{"formula": "MnSiF6", "sg": "R-3", "xc": "r2SCAN+rVV10", "highest magnetic moment on any atom [μB]": 4.27, "magnetization [T]": 0.00, "energy of the lowest non-ferromagnetic order relative to the ferromagnetic state [meV per magnetic atom]": -1}
{"formula": "Os5NiP", "sg": "P4/mmm", "xc": "r²SCAN", "density [g/cm^3]": 17.93, "E_hull (compound itself excluded from the hull) [meV atom⁻¹]": 535, "energy of cohesion [eV atom⁻¹]": 6.59, "DOS at the Fermi level [per eV per atom]": 1.06}
{"formula": "Mo2FeMgO8", "sg": "C2/c", "xc": "r2SCAN+U", "density [g/cm^3]": 5.03, "E_hull (compound itself excluded from the hull) [meV atom⁻¹]": 5}
{"formula": "ThSbI", "sg": "Pnma", "case": "without spin polarization", "xc": "r2SCAN+rVV10", "density [g/cm^3]": 7.98, "energy of cohesion [eV atom⁻¹]": 4.51}
{"formula": "Be4RhNb", "sg": "Cmmm", "xc": "r²SCAN", "mean atomic volume [Å3/atom]": 10.7}
{"formula": "MgCaSi2As4", "sg": "I-4", "xc": "GW (G₀W₀@r2SCAN)", "theoretical band gap [eV]": 1.62}
{"formula": "LiMn2(PO4)2", "sg": "P1", "xc": "r2SCAN+U", "mean atomic volume [Å3/atom]": 10.7}
{"formula": "Ni2Mg4CuO8", "sg": "P-1", "xc": "r²SCAN", "formation energy [eV atom⁻¹]": -2.03}
{"formula": "Ni3NbTa2B3", "sg": "Amm2", "xc": "PBE", "mean atomic volume [Å3/atom]": 11.1}
{"formula": "lanthanum disulfide (LaS2)", "sg": "Pnma", "measured": "volume = 22.93 Å³/atom (diffraction)", "xc": "r²SCAN", "mean atomic volume [Å3/atom]": 23.3}
{"formula": "AuLaSi", "sg": "I-4m2", "xc": "r²SCAN", "density [g/cm^3]": 8.59, "energy of cohesion [eV atom⁻¹]": 4.91, "DOS at the Fermi level [per eV per atom]": 0.549}
{"formula": "Zr4EuS5", "sg": "P63/mmc", "xc": "r²SCAN", "remark": "the magnetic order is undecided", "magnetic moment per atom [μB/atom]": 0.70}
{"formula": "GaCuLa", "sg": "Pnma", "xc": "LDA", "density [g/cm^3]": 7.88, "DOS at the Fermi level [per eV per atom]": 0.63}
{"formula": "Al5C3N", "sg": "P63mc", "case": "compare: mixture", "xc": "RPBE against the same mixture", "energy above the competing-phase mixture (RPBE) [meV atom⁻¹]": 48}
{"formula": "Cu3CsS4", "sg": "P6/mmm", "xc": "HSE06", "theoretical band gap [eV]": 0.00}
{"formula": "sodium metaborate (NaBO2)", "sg": "P21/c", "measured": "NaBO2 (R-3c): density = 2464 kg/m³ (298 K)", "xc": "r²SCAN", "density [g/cm^3]": 2.48, "E_hull (compound itself excluded from the hull) [meV atom⁻¹]": 35}
{"formula": "PdAgLiI6", "sg": "R-3", "xc": "HSE06", "theoretical band gap [eV]": 0.89}
{"formula": "Tl2ZnF4", "sg": "I4/mmm", "xc": "HSE06", "formation energy [eV atom⁻¹]": -2.09}
{"formula": "C7P2O3", "sg": "P3", "xc": "r2SCAN+rVV10", "formation energy [eV atom⁻¹]": -0.65}
{"formula": "Tl4Pd3Cs3", "sg": "P3m1", "xc": "r²SCAN", "mean atomic volume [Å3/atom]": 47.5}
{"formula": "NiMnP2O8", "sg": "C2/m", "xc": "r²SCAN", "theoretical band gap [eV]": 0.77}
{"formula": "Lu4Ca3O9", "sg": "C2/m", "xc": "r²SCAN", "formation energy [eV atom⁻¹]": -3.58}
{"formula": "TaLiO2", "sg": "R3m", "xc": "r²SCAN", "formation energy [eV atom⁻¹]": -2.56}
{"formula": "AgNO2", "sg": "Imm2", "case": "start: r²SCAN", "xc": "G₀W₀@r2SCAN", "minimum direct band gap Eg (G0W0 on r2SCAN) [eV]": 4.07, "minimum direct gap minus fundamental gap from G0W0 on top of r2SCAN [eV]": 0.51}